GeC [R-3m], (11-20) surface, 6.5 Å film by CHGNet 0.3.0 (machine-learned potential) → surface energy 0.40 J/m2
Ag [C2/m], neutral vacancy (Va_Ag) (site 2 of 2), 27-atom cell by GGA-PBEsol → density of states within about 0.4 eV of the Fermi level 0.251 states/eV per atom
ordered PtS0.5TeSe0.5 [P3m1] by PBE+D3(BJ) → lattice constant a 3.880 Å, lattice constant c 9.588 Å
cuprite-type Ag2O, neutral vacant O site (Va_O), 48-atom cell by vdW-DF-cx → calculated widest gap near the Fermi level 0.583 eV, calculated gap between filled and empty levels 0.583 eV [measured: Ag2O (Pn-3m): optical gap = 1.34 eV (roughly, from a Tauc plot that assumes an indirect gap, at an unstated temperature, by diffuse reflectance, on a powder)]